{"compound": "Ge₂In₆O₉Pt", "space_group": "Fm-3m, #225", "method": "DFT (r2SCAN)", "formation energy per atom [eV per atom]": -1.63}
{"compound": "arsenic trichloride", "space_group": "Pnma, #62", "method": "r2SCAN+D4", "formation energy per atom [eV per atom]": -0.89}
{"compound": "iron tellurate", "space_group": "P2₁, #4", "method": "r2SCAN+U+rVV10", "formation energy per atom [eV per atom]": -1.47}
{"compound": "BrClCo", "space_group": "Pmn2₁, #31", "method": "DFT (r2SCAN)", "formation energy per atom [eV per atom]": -0.77}
{"compound": "CN₄Th₂", "space_group": "P-1, #2", "method": "r2SCAN+rVV10", "formation energy per atom [eV per atom]": -1.47}
{"compound": "CoThF6", "space_group": "R-3", "method": "r2SCAN+U", "formation energy per atom [eV per atom]": -3.57}
{"compound": "MnW2O6", "space_group": "P42/mnm", "method": "r2SCAN+U", "formation energy per atom [eV per atom]": -2.07}
{"compound": "O₆SnTeTl₂", "space_group": "P-31c, #163", "method": "DFT (r2SCAN)", "formation energy per atom [eV per atom]": -1.29}
{"compound": "KAg2BaTe4", "space_group": "I4mm", "method": "DFT (r2SCAN)", "formation energy per atom [eV per atom]": -0.86}
{"compound": "BrO₂STl", "space_group": "Pmmn, #59", "method": "r2SCAN+rVV10", "formation energy per atom [eV per atom]": -1.02}
{"compound": "tellurium dioxide", "space_group": "Fm-3m, #225", "method": "r2SCAN+D4", "formation energy per atom [eV per atom]": -0.68, "experiment": "TeO2 (P41212): formation enthalpy -77.58 kcal/mol (291 K)"}
{"compound": "K3Pd2F12", "space_group": "P-4m2", "method": "DFT (r2SCAN)", "formation energy per atom [eV per atom]": -2.05}
{"compound": "tetragonal Fe2As", "space_group": "P4/nmm", "method": "DFT (PBE)", "formation energy per atom [eV per atom]": -0.06}
{"compound": "tricalcium uranate", "space_group": "R3, #146", "method": "DFT (r2SCAN)", "formation energy per atom [eV per atom]": -3.38, "experiment": "Ca3UO6 (phase not stated): formation enthalpy -3305.4 kJ/mol (298.15 K, solution calorimetry)"}
{"compound": "Na₂Pb₆Rh₉Tl₂", "space_group": "P6/mmm, #191", "system": "non-spin-polarized", "method": "DFT (r2SCAN)", "formation energy per atom [eV per atom]": -0.07}
{"compound": "LuYNi2", "space_group": "Pmc21", "method": "DFT (r2SCAN)", "formation energy per atom [eV per atom]": -0.41}
{"compound": "ordered K₀.₅Na₀.₅MnO₂", "space_group": "C2/m, #12", "method": "r2SCAN+U+rVV10", "formation energy per atom [eV per atom]": -2.00}
{"compound": "Na2Se", "space_group": "P63/mmc", "method": "HSE06+D3", "formation energy per atom [eV per atom]": -1.06, "experiment": "Na2Se (Fm-3m): formation enthalpy -342 kJ/mol (298 K, thermochemical tables)"}
{"compound": "BiKSe₂", "space_group": "R-3m, #166", "method": "DFT (PBE)", "formation energy per atom [eV per atom]": -0.80}
{"compound": "H₃IrTi₃", "space_group": "Pm-3n, #223", "method": "DFT (r2SCAN)", "formation energy per atom [eV per atom]": -0.54}
{"compound": "F₇Mn₂", "space_group": "C2, #5", "method": "r2SCAN+rVV10", "formation energy per atom [eV per atom]": -2.73}
{"compound": "Ba₂MnO₆Te", "space_group": "Fm-3m, #225", "method": "r2SCAN+U+rVV10", "formation energy per atom [eV per atom]": -2.44}
{"compound": "Na3CuGe4", "space_group": "Pmmn", "method": "DFT (PBE)", "formation energy per atom [eV per atom]": -0.13}
{"compound": "PbCoCl4", "space_group": "I-42d", "method": "r2SCAN+U", "formation energy per atom [eV per atom]": -1.19}